Computed values

Q: What does r2SCAN meta-GGA give for rhombohedral CsPbF3?
A: The volume is 22.1 Å³/atom.
Experiment gives it a volume of 21.84 Å³/atom (diffraction).

Task: estimate the rev-vdW-DF2 result for WSeS in P-3m1.
Answer: density 8.46 g/cm³ and energy above competing phases 10 meV/atom

Task: estimate the HSE06 hybrid DFT result for Cs2Se2 in Immm.
Answer: calculated least direct gap 2.50 eV

Task: estimate the HSE06 hybrid DFT result for M-type LuTaO4 in No. 15.
Answer: formation energy -3.35 eV/atom

Q: What does r2SCAN meta-GGA give for triclinic TlMgVO4 in No. 1?
A: The formation energy is -2.37 eV/atom.

Task: estimate the r2SCAN meta-GGA result for tetragonal Fe2Ga5 in No. 127.
Answer: spin polarisation of a current along its best direction 0.0 %, largest altermagnetic splitting 0.00 eV, mean altermagnetic splitting 0.000 eV and lead of the best altermagnetic order over the best other -44.5 meV per magnetic atom

Q: What does r2SCAN meta-GGA give for tetragonal InPaO4 in No. 88?
A: The calculated least direct gap is 3.50 eV.

Q: What does r²SCAN+U give for monoclinic CrWO4 in No. 12?
A: The volume is 10.5 Å³/atom.

Q: What does r2SCAN meta-GGA give for cubic Sc5Rh6Si6 in No. 229?
A: The density is 6.10 g/cm³, the energy above competing phases is 123 meV/atom, the cohesive energy is 5.78 eV/atom and the states at Fermi level is 0.48 per eV per atom.

Q: What does r2SCAN meta-GGA give for monoclinic RbGeH3 in No. 11?
A: The electronic permittivity by r2SCAN is 3.29.

Q: What does r²SCAN+U give for FeF2 in I41/amd?
A: The formation energy is -2.31 eV/atom.
Experimentally, FeF2 (P42/mnm) has a formation enthalpy of -703 kJ/mol, or -2.43 eV/atom (298 K).

Q: What does r²SCAN+rVV10 give for orthorhombic Na2H2S3O10F2 in No. 18?
A: The volume is 13.3 Å³/atom.

Q: What does DFT (PBEsol) give for CsEuZnO3 in Cmcm?
A: The energy to lift an f electron into the empty bands, in the Hubbard-I limit is 8.0 eV.

Q: What does r2SCAN meta-GGA give for orthorhombic Zr3MoCdAl2 in No. 47?
A: The volume is 19.0 Å³/atom.

Q: What does r2SCAN meta-GGA give for monoclinic LiTaS3 in No. 8?
A: The net magnetic moment is 0.00 μB/atom.

Task: estimate the r²SCAN+rVV10 result for GdIBr in R3m.
Answer: density 6.09 g/cm³ and cohesive energy 4.15 eV/atom

Task: estimate the HSE06 hybrid DFT result for orthorhombic Cs2O2 in No. 64.
Answer: calculated band gap 3.26 eV

Q: What does r2SCAN meta-GGA give for hexagonal Ba3MnFe2O9 in No. 186?
A: The density is 6.33 g/cm³, the energy above competing phases is 8 meV/atom and the cohesive energy is 5.32 eV/atom.

Task: estimate the r²SCAN+rVV10 result for SnGeSi2S8 in P-4.
Answer: density 2.97 g/cm³, energy above competing phases 24 meV/atom and cohesive energy 4.06 eV/atom

Task: estimate the r²SCANh result for trigonal CeCrOsO6 in No. 149.
Answer: largest atomic moment 2.38 μB, magnetisation 0.00 T and lead of parallel spins over the best other order -31 meV per magnetic atom

Q: What does DFT (PBEsol) give for trigonal Cr2N in No. 164?
A: The largest atomic moment is 0.96 μB, the magnetisation is 0.00 T, the size of the spin polarisation at Fermi level is 0.0 % and the lead of parallel spins over the best other order is -8 meV per magnetic atom.

Q: What does r²SCAN+rVV10 give for orthorhombic CoRuP in No. 62?
A: The volume is 11.5 Å³/atom.

Q: What does PBEsol+DMFT at 600 K give for monoclinic CaCoSi2O6 in No. 15?
A: The magnetic ions' share of the states at the poorer edge of the gap by DMFT, taken as 0 if there is no gap or a wide band sets it is 55 % and the mean lasting moment of the Co atoms by DMFT is 2.9 μB.

Q: What does DFT (PBE) give for orthorhombic Mg3Pd in No. 62?
A: The density is 3.66 g/cm³, the energy above competing phases is 7 meV/atom, the cohesive energy is 2.47 eV/atom and the states at Fermi level is 0.43 per eV per atom.